Simulation summary

compound  symmetry  case  experiment  functional  remark  volume [Å³/atom]
h-BN  P63/mmc  -  volume = 9.04 Å³/atom (diffraction)  LDA  -  8.5
Pb3PSb  P2  Pmm2 order  -  PET-OMAD-S (machine-learned potential)  doubtful  33.6
Rh2Pt  R32  -  -  PBEsol  -  14.2
willemite-II silicon nitride  -  +0.8% uniaxial strain along [001]  unstrained Si3N4 (P63/m): volume = 10.39 Å³/atom (150 K, diffraction)  PBE  -  9.8
KCu3O2  R-3m  -  -  PBE  -  17.5
GeHf2N4  Pm  -  -  PBEsol  -  14.7
Rb2PtC2  P-3m1  -  volume = 26.08 Å³/atom (diffraction)  PBE  -  27.2
AuCuSn2  Pnnm  +3% biaxial strain in the (100) plane  -  PBE  -  22.6
Rb4NCl  C2/m  -3.6% biaxial strain in the (001) plane  -  PBEsol  -  43.1
Sr2TiSnO6  P4/mmm  -  -  PBEsol  -  12.7
WVO4  Pc  -  -  PET-OMat-S (machine-learned potential)  doubtful  11.5
KZnAs  P6_3/mmc  -  volume = 26.43 Å³/atom (diffraction)  PBEsol  -  25.9
karelianite (vanadium sesquioxide)  -  -  volume = 9.88 Å³/atom (diffraction)  PBEsol  -  9.4
Pr2MgSnO6  P4/mmm  at 10 GPa  -  PBEsol  -  11.7
Fe2PtNi  Cmmm  -  -  PBEsol  -  12.2
Ga5P3As2  R3m  -  -  PET-MAD-S 1.6+D3(BJ) (machine-learned potential)  -  20.9
half-Heusler CePdBi  -  -  -  PBE  -  27.0
Cu3Au-type Pt3Sn  -  at 5 GPa  Pt3Sn (Pm-3m) at ambient pressure: volume = 16.00 Å³/atom (diffraction)  MACE-MPA-0 (machine-learned potential)  -  16.3
Pt2Pd2GeSi3  Pm  -2.4% uniaxial strain along [100]  -  CHGNet 0.3.0 (machine-learned potential)  -  15.7
CoFe  Pmm2  -1% biaxial strain in the (001) plane  unstrained CoFe (Pm-3m): volume = 11.66 Å³/atom (diffraction)  MACE-MPA-0 (machine-learned potential)  -  11.5
Li6CuCrF12  R-3  -  -  PBE+U  -  10.7
Al3InP4  P-43m  -0.5% biaxial strain in the (001) plane  -  GFN1-xTB (tight binding)  -  22.6
Ge3Si13  Cm  -  -  Tersoff (force field)  -  20.5
GaTaC2  P63mc  -  -  SevenNet-l3i5 (machine-learned potential)  -  13.3
VWSi4  C2/m  +3% biaxial strain in the (001) plane  -  MACE-MPA-0 (machine-learned potential)  -  13.7
Ni2In3  P-3m1  -  volume = 17.65 Å³/atom (diffraction)  PET-OMAD-S (machine-learned potential)  -  17.4
GeSi3O8  P-4m2  at 6 GPa  -  optB88-vdW  -  17.3
PbSi3  R3m  -  -  PBE  -  25.4
Li7VO6  R3  -  -  PBEsol  -  8.5
Ti6BSi2  P-62m  -0.8% biaxial strain in the (0001) plane  unstrained Ti6BSi2 (P-62m): volume = 14.86 Å³/atom (diffraction)  PBE  -  14.6
HgGeO3  R32  -  -  LDA  -  11.4
SnWO5  Amm2  +1% biaxial strain in the (010) plane  -  PBEsol  -  14.2